{"formula": "rhombohedral InTlF6", "sg": "R-3", "xc": "PBEsol", "CBM effective mass [m0]": 0.52}
{"formula": "rhombohedral In2PbFeCl6", "sg": "R-3", "case": "-1.6% uniaxial strain along [11-20]", "xc": "PBEsol", "remark": "doubtful", "density of states within about 0.2 eV of the Fermi energy [states/eV per atom]": 0.757}
{"formula": "Nb5Mo3", "sg": "P4/mmm", "case": "-2.4% uniaxial strain along [001]", "xc": "PBEsol", "volume [Å^3/atom]": 16}
{"formula": "trigonal Nb2Sn3S6Se4", "sg": "P3m1", "xc": "HSE06", "remark": "doubtful: it includes the strain energy of another functional's geometry", "formation enthalpy [eV/atom]": -0.6}
{"formula": "rhombohedral Au3NbSe3Te", "sg": "R3m", "xc": "DD-RSH-CAM", "calculated band gap [eV]": 1.6}
{"formula": "PtB", "sg": "R-3m", "xc": "LDA", "volume [Å^3/atom]": 11, "experiment": "PtB (P63/mmc): volume = 9.91 Å³/atom (diffraction)"}
{"formula": "tetragonal ZrAuIn", "sg": "P-42m", "xc": "HSEsol", "calculated band gap [eV]": 0.0}
{"formula": "O1-nickel dioxide", "case": "+0.8% uniaxial strain along [1-100]", "xc": "HSE06+D3", "remark": "doubtful: two programs disagree under rVV10", "lattice parameter c [angstrom]": 4.580}
{"formula": "tetragonal Tl2HCl", "sg": "P4/mmm", "xc": "OFR2", "CBM effective mass [m0]": 0.38}
{"formula": "tetragonal Ba2ScTaO6", "sg": "P4/mmm", "xc": "SevenNet-0 (machine-learned potential)", "shear modulus (VRH average) [GPa]": 87.02, "aggregate Young's modulus Y (VRH) [GPa]": 216.2, "stiffness matrix element C11 [GPa]": 284.5, "stiffness matrix element C12 [GPa]": 86.48, "stiffness matrix element C13 [GPa]": 77.43, "stiffness matrix element C33 [GPa]": 216.6}
{"formula": "orthorhombic Mn2Ag5Ga", "sg": "Pbam", "xc": "r2SCAN", "remark": "not the ground state", "B_0 [GPa]": 96}
{"formula": "monoclinic Ca2IrGaO6", "sg": "C2/m", "xc": "MACE-MPA-0 (machine-learned potential)", "B_0 [GPa]": 148}
{"formula": "Hf4MoIr3", "sg": "I4/mmm", "xc": "PBEsol", "B_0 [GPa]": 217}
{"formula": "monoclinic Ni2CuSe6", "sg": "C2/m", "xc": "PBEsol", "B_0 [GPa]": 71}
{"formula": "TaS", "sg": "I41md", "xc": "M11-L", "calculated band gap [eV]": 0.0}
{"formula": "rhombohedral bismuth telluride", "sg": "R-3m", "xc": "rVV10", "calculated minimum vertical band gap [eV]": 0.229, "experiment": "smallest direct gap = 0.18 eV"}
{"formula": "tetragonal Rb2MgMnF6", "sg": "P4/mmm", "case": "+0.5% biaxial strain in the (001) plane", "xc": "HSE06", "remark": "not the ground state", "volume [Å^3/atom]": 15}
{"formula": "Cd3In2Al", "sg": "Cmmm", "case": "-2.4% biaxial strain in the (001) plane", "xc": "BEEF-vdW", "calculated band gap [eV]": 0.0}
{"formula": "MgHCl", "sg": "P63/mmc", "case": "+0.75% biaxial strain in the (11-20) plane", "xc": "r2SCAN", "a-axis length [angstrom]": 4.390, "lattice parameter c [angstrom]": 7.140, "theoretical density [g/cm3]": 1.707, "avg. NN distance r_NN [angstrom]": 2.030, "shortest H–X distance (X in the first shell) [angstrom]": 1.785, "first-shell H bond distance (max.) [angstrom]": 1.785}
{"formula": "Ag3Al5", "sg": "Cm", "case": "+2% biaxial strain in the (001) plane", "xc": "HSE06", "density of states within about 0.2 eV of the Fermi energy [states/eV per atom]": 0.265, "energy difference ΔE with respect to the unstrained lattice [meV atom⁻¹]": 4.028, "mean in-plane stress σ_∥ (positive = tensile) [GPa]": 1.350}
{"formula": "monoclinic Y4Cu4Se3STe4", "sg": "Pm", "xc": "PBEsol", "remark": "without LO-TO splitting", "maximum zone-center phonon frequency (no LO-TO splitting) [1/cm]": 265}
{"formula": "orthorhombic La2CuN3", "sg": "Immm", "case": "-1.2% biaxial strain in the (100) plane", "xc": "PBEsol", "calculated band gap [eV]": 0.0}
{"formula": "trigonal Cs3Na3Bi2", "sg": "P3m1", "xc": "PET-OMAD-S (machine-learned potential)", "remark": "without LO-TO splitting", "maximum zone-center phonon frequency (no LO-TO splitting) [1/cm]": 150}
{"formula": "rhombohedral TiSn2S3Se3", "sg": "R3", "case": "+2% uniaxial strain along [11-20], other dimensions held", "xc": "HSE06+D3", "calculated minimum vertical band gap [eV]": 1.294, "energy difference ΔE with respect to the unstrained lattice [meV atom⁻¹]": 2.902, "uniaxial stress (tension positive) [GPa]": 2.084}
{"formula": "NaCaTiBiO6", "sg": "F-43m", "xc": "HSE06", "formation enthalpy [eV/atom]": -2.1}
{"formula": "monoclinic Cu2HgSnSTe3", "sg": "Cm", "case": "+1% uniaxial strain along [010]", "xc": "BEEF-vdW", "density of states within about 0.2 eV of the Fermi energy [states/eV per atom]": 0.071}
{"formula": "monoclinic InGaAl8As4P6", "sg": "Pm", "case": "+1.5% biaxial strain in the (001) plane, other dimensions held", "xc": "HSE06", "calculated band gap [eV]": 2.2}
{"formula": "rhombohedral Ca2NCl (calcium nitride chloride)", "sg": "R-3m", "case": "+3% shear strain between [1-100] and [11-20]", "xc": "TPSS", "calculated minimum vertical band gap [eV]": 2.346}
{"formula": "MgHg2ZnTe4", "sg": "Pmm2", "xc": "HSE06", "calculated band gap [eV]": 1.1}
{"formula": "NpPd2Si2", "sg": "I4/mmm", "xc": "HSE06", "magnetic moment [μB/atom]": 0.0}
{"formula": "orthorhombic LuGa2Al4P7", "sg": "Imm2", "xc": "HSE06", "calculated minimum vertical band gap [eV]": 2.008}
{"formula": "monoclinic Cr3Pt7", "sg": "C2/m", "xc": "PBEsol", "density of states within about 0.2 eV of the Fermi energy [states/eV per atom]": 1.128, "spin polarization near the Fermi level [%]": 60.78, "largest single-site spin moment (m_max) [Bohr magnetons]": 2.691, "experiment": "Cr0.3Pt0.7 (alloy, Cu3Au type, Pm-3m): ordered moment = 2.56 μB (for Cr, 298 K, Cr moment assumed equal on Cr and Pt sites, neutron diffraction and magnetization)"}